According to GFN1-xTB (tight binding), SnSi5C6 in P3m1 has a lowest optical phonon frequency at Γ (imaginary shown as negative) of 79.39 cm⁻¹. According to DFT-LDA, Ni2FeMn in No. 47 (remark: not the ground state) has a total magnetic moment per atom of 1.4 μB/atom. According to GGA-PBEsol, AlGaTe3 in No. 74 has a formation energy from the elements of -0.2 eV atom⁻¹. According to DFT-LDA, In4GaBP6 in Cm has a directional harmonic mean hole mass ⟨1/mh*⟩⁻¹ of 0.130 m₀. At the MACE-MPA-0 (machine-learned potential) level, Ge2PbC3 in No. 156 (remark: doubtful: it relaxed to a cell whose proportions differ from the given one's by over 8%) shows a volume of 15 Å^3/atom. At the DFT-LDA level, tetragonal dimanganese antimonide (-2.4% biaxial strain in the (001) plane, other dimensions held) shows a total magnetic moment per atom of 0.0 μB/atom. Experiment gives unstrained Mn2Sb (tetragonal, P4/nmm) a saturation moment per atom of 0.627 μB. At the GGA-PBE level, tetragonal indium monotelluride shows a volume of 33 Å^3/atom. When InTe (Fm-3m) is measured, the volume is 29.22 Å³/atom (diffraction). At the GGA-PBE level, V4Mn3SrO12 in No. 204 shows a volume of 10 Å^3/atom. According to GGA-PBE, PdAg in No. 156 (-1.2% biaxial strain in the (11-20) plane) has an average DOS within approximately ±0.2 eV of the Fermi level of 0.737 states/eV per atom, a mean carrier speed at the Fermi energy of 4.203 10⁵ m/s, a strain energy of 2.715 meV atom⁻¹ and an average of the two in-plane principal stresses (tension taken as positive) of -2.163 GPa. At the DFT-LDA level, ottemannite Sn2S3 in Pnma (+2.25% shear strain between [010] and [001]) shows a directional harmonic mean hole mass ⟨1/mh*⟩⁻¹ of 0.703 m₀. According to GGA-PBE, YAlO3 in No. 156 has a lowest optical phonon frequency at Γ (imaginary shown as negative) of 127.7 cm⁻¹, an average electronic part of the relative permittivity of 3.901, an orientationally averaged refractive index in the long-wavelength limit of 1.975 and a signed birefringence (nε − nω) of -0.100. Measurements on YAlO3 (Pnma) find a refractive index of 1.96 and a size of the birefringence of 0.017 (single crystal, at 589 nm). Measurements on YAlO3 (orthorhombic distorted perovskite (Pbnm), Pnma) find an electronic permittivity of 3.7 (single crystal, along c, 300 K, spectroscopic ellipsometry). At the PET-OMat-S (machine-learned potential) level, Ti2LaKO6 in No. 123 (-3% biaxial strain in the (100) plane) shows a volume of 12 Å^3/atom. According to GGA-PBEsol, strontium hydride chloride in No. 194 has a C33 of 48.51 GPa, a C44 of 28.00 GPa, a Voigt-Reuss-Hill Poisson ratio ν_VRH of 0.226, a polycrystalline longitudinal sound velocity of 4.518 km s⁻¹, a S-wave velocity of the polycrystalline material of 2.689 km s⁻¹ and a θD^el of 330.7 K. At the GGA-PBEsol level, CrMoN2 in Pmm2 shows a volume of 9 Å^3/atom. According to PBE+D3(BJ), Al2AsSb in Cm (Cm order with 50% unlike pairs) (remark: doubtful: it includes the strain energy of another functional's geometry) has a formation energy from the elements of -0.2 eV atom⁻¹. According to PET-OMat-S (machine-learned potential), MoVTiN3 in No. 156 has a volume of 9 Å^3/atom.